Formula; Symmetry; Case; expt.; Theory; Result
Sc3Al2N5; C2/m; (100) surface, 17.6 Å film; -; DFT (PBE); ionization energy 3.73 eV
HfSn2; P6222, #180; -; -; r2SCAN+SOC; density of states within about 0.4 eV of the Fermi level 0.388 states/eV per atom
ordered Ge0.9375Si0.0625; Pm, #6; neutral germanium vacancy defect (Vac(Ge)) (site 2 of 15), 32-site supercell; -; DFT (PBE); "mean outward shift of the defect site's first shell of neighbours -0.255 Å; largest shift of a host atom 0.288 Å"
Sc2AlN3; Immm, #71; (001) slab, t_film = 4.6 Å; -; DFT (PBEsol); work function 3.26 eV
Ir11Ni; P-6m2, #187; copper incorporated on the iridium sublattice (Cu(Ir)) (site 5 of 6), doped with 9.09% copper; -; DFT (PBE); density of states within about 0.4 eV of the Fermi level 1.254 states/eV per atom
Al4BAs5; R3m, #160; -; -; DFT (PBE); "lattice constant a 3.935 Å; lattice constant c 48.57 Å"
In2GaAl2As5; Cm, #8; (010) slab, t_film = 8.4 Å; -; DFT (PBEsol); electron affinity 3.98 eV
ordered Hf0.5Ti0.5Si2; Amm2, #38; (010) slab, t_film = 7.2 Å; -; DFT (PBE); density of states within about 0.2 eV of the Fermi level 0.639 states/eV per atom
beta-Ag2Se; -; (100) slab, t_film = 9.0 Å; -; DFT (PBEsol); ionization energy 5.27 eV
columbite TiO2; -; neutral oxygen vacancy defect (Vac(O)), 24-site supercell; -; DFT (r2SCAN); "mean outward shift of the defect site's first shell of neighbours 0.081 Å; largest shift of a host atom 0.234 Å"
HfVS4; C2/m, #12; 2D sheet, 1-layer-thick film; -; DFT (r2SCAN); "density of states within about 0.2 eV of the Fermi level 0.284 states/eV per atom; spin polarisation near the Fermi level 89.70 %; largest spin moment on one atom 1.141 μB"
ZrTi2N3; Immm, #71; -; -; DFT (PBE); formation energy -1.70 eV per atom
Nb6C5N; P-31m, #162; -; -; DFT (PBE); "density of states within about 0.4 eV of the Fermi level 0.436 states/eV per atom; energy of mixing from NbN and NbC in the P63/mmc structure -11.02 meV/atom"
V5B2Si; I4/mcm; C substituting for B, 25% C; -; DFT (r2SCAN); density of states within about 0.4 eV of the Fermi level 0.348 states/eV per atom
Ta; Im-3m; (110) surface, 20.9 Å film; -; DFT (r2SCAN); density of states within about 0.2 eV of the Fermi level 1.240 states/eV per atom
GeSiN2O; P21, #4; (001) slab, t_film = 14.4 Å; -; hybrid DFT (HSE06); electron affinity 3.17 eV
ordered PbSe0.5Te0.5; R-3m, #166; neutral lead vacancy defect (Vac(Pb)), 28-site supercell; undoped PbSe0.5Te0.5 (alloy, Fm-3m): band gap 0.3 eV (300 K, optical gap); vdW-DF-cx; "computed widest gap near the Fermi level 0.909 eV; computed gap between filled and empty levels 0.000 eV"
MnS2; Pa-3, #205; (001) slab, t_film = 5.5 Å; -; DFT (PBE); largest spin moment on one atom 2.753 μB
Mg2LaTaO6; R-3, #148; (11-20) slab, t_film = 8.4 Å; -; RPBE; electron affinity 1.74 eV
BaSr2Ca3Hg4; Pm, #6; -; -; DFT (PBE); density of states within about 0.4 eV of the Fermi level 0.891 states/eV per atom
HfO2; P42/nmc; (100) surface, 5.4 Å film; HfO2 (phase not stated): electron affinity 2.5 eV; DFT (r2SCAN); electron affinity 1.84 eV
cubic BaSi2; -; zinc incorporated on the silicon sublattice (Zn(Si)), sublattice concentration 1/16; -; DFT (PBE); "lattice constant a 6.779 Å; mean distance from the doped site to its 3 nearest neighbours 2.502 Å; change in volume per atom 0.411 %"
Y5InN6; C2/m, #12; -; -; DFT (PBE); "density 6.144 g/cm³; mean distance to the nearest neighbour 2.416 Å; lattice constant a 17.81 Å; lattice constant b 3.454 Å; lattice constant c 5.980 Å; β of the conventional cell 109.0 °"
diamond cubic Si; Fd-3m, #227; (001) slab, H-terminated 9.6 Å slab; -; optB86b-vdW; ionization energy 5.24 eV
rock-salt RbF; Fm-3m, #225; -; volume 22.43 Å³/atom (diffraction); PBE+D3(BJ); volume 23.0 Å³ per atom
TaSi2; -; film with its surfaces parallel to the (0001) planes, approximately 9 Å thick, with Sn on the outermost Si sites; -; DFT (PBEsol); density of states within about 0.2 eV of the Fermi level 0.704 states/eV per atom
ordered ZnSe0.4Te0.6; R3m, #160; -; -; DFT (PBE); "lattice constant a 4.252 Å; lattice constant c 51.96 Å; density 5.313 g/cm³; mean distance to the nearest neighbour 2.569 Å; shortest distance between two atoms 2.483 Å"
ordered InSe0.5S0.5; Cm, #8; -; -; PBE+D3(BJ); volume 27.8 Å³ per atom
inverse spinel Mg2SnO4; Imma; Ga substituting for Mg (4-fold site), 1 in 8; -; DFT (PBE); "computed widest gap near the Fermi level 1.972 eV; computed gap between filled and empty levels 0.000 eV"
fluorite CdF2; Fm-3m, #225; (110) slab, t_film = 21.0 Å; CdF2 (fluorite, Fm-3m): electron affinity 4 eV (single crystal, photoemission yield); PBE0@PBE; electron affinity 3.68 eV
Pt3Au2Cu; C2/m; (100) surface, 17.3 Å film; -; DFT (PBE); surface energy 1.46 J/m²
MgCdZn2S4; P3m1, #156; (11-20) slab, t_film = 3.9 Å; -; PET-MAD-S 1.6 (machine-learned potential); surface energy 0.42 J/m²